First-principles data

ZrTi₂Co (Cmcm, no. 63) | DFT (r2SCAN) | magnetic moment 0.00 μB/atom
RbNiAsBr6 (P312) | r2SCAN+U+rVV10 | magnetic moment 0.22 μB/atom
YSc₂Ag₂ (P4/mbm, no. 127) | DFT (r2SCAN) | magnetic moment 0.26 μB/atom
Ca₅Pa₃N₈ (R3̄m, no. 166) | DFT (r2SCAN) | magnetic moment 0.04 μB/atom
HgMn5Cl12 (C2/m) | r2SCAN+U+rVV10 | magnetic moment 0.28 μB/atom
Tl₄Y₃NpTe₈ (R3̄m, no. 166) | r2SCAN+rVV10 | magnetic moment 0.00 μB/atom
SrV2F6 (P-31m) | r2SCAN+U | magnetic moment 0.00 μB/atom
K3UI2Cl6 (C2/m) | r2SCAN+U | magnetic moment 0.08 μB/atom
YNi₄Au₈ (I4/mmm, no. 139) | DFT (r2SCAN) | magnetic moment 0.00 μB/atom
K₃Ca₂UTe₆ (C2/m, no. 12) | r2SCAN+rVV10 | magnetic moment 0.00 μB/atom
MoPt₁₂Ga₃ (P4/mmm, no. 123) | DFT (r2SCAN) | magnetic moment 0.04 μB/atom
Fe2MnAl (I4mm) | DFT (r2SCAN) | magnetic moment 0.00 μB/atom [expt.: Fe2MnAl (Fm-3m): saturation moment per atom = 0.295 μB (spontaneous magnetisation)]
MgFeVMo3O14 (P21) | r2SCAN+U | magnetic moment 0.00 μB/atom
cubic perovskite MgCoH₃ | DFT (r2SCAN) | magnetic moment 0.00 μB/atom
6H-perovskite Ba₃NiRu₂O₉ | r2SCAN+U | magnetic moment 0.00 μB/atom
Fe₇Ni₅ (Cmmm, no. 65) | DFT (r2SCAN) | magnetic moment 1.99 μB/atom
NbMoNi₁₄ (P4/mmm, no. 123) | DFT (r2SCAN) | magnetic moment 0.25 μB/atom
Rb₂Co₃AcF₁₂ (R3̄, no. 148) | r2SCAN+U | magnetic moment 0.56 μB/atom
TlMoH₂Br₈ (P1̄, no. 2) | r2SCAN+U+rVV10 | magnetic moment 0.08 μB/atom
SrPaMo₂O₈ (I4̄, no. 82) | r2SCAN+U | magnetic moment 0.25 μB/atom
Mn₃(PO₄)₂ (P2₁/c, no. 14) | r2SCAN+U | magnetic moment 0.38 μB/atom
Ba₃Ir₂O₇ (I4/mmm, no. 139) | DFT (r2SCAN) | magnetic moment 0.00 μB/atom
Pd3Pt2Au (P4/mmm) | DFT (r2SCAN) | magnetic moment 0.19 μB/atom
Na₅PuO₄ (C2/m, no. 12) | DFT (r2SCAN) | magnetic moment 0.00 μB/atom
Rb₃CrF₇ (P4/mbm, no. 127) | r2SCAN+U | magnetic moment 0.00 μB/atom
CsFeSbF₆ (P1, no. 1) | r2SCAN+U | magnetic moment 0.44 μB/atom
MnAl₂I₄Br₄ (C2/m, no. 12) | r2SCAN+U+rVV10 | magnetic moment 0.00 μB/atom
LaYNi10 (Pmmm) | DFT (r2SCAN) | magnetic moment 0.30 μB/atom
CaLaCuGaO₅ (Cm, no. 8) | DFT (r2SCAN) | magnetic moment 0.00 μB/atom
Ba6BiSe4 (Cmcm) | r2SCAN+rVV10 | magnetic moment 0.09 μB/atom
Rb2Na2PaSe4 (C2/m) | r2SCAN+rVV10 | magnetic moment 0.00 μB/atom
KCeSiSe₄ (P2₁, no. 4) | r2SCAN+rVV10 | magnetic moment 0.14 μB/atom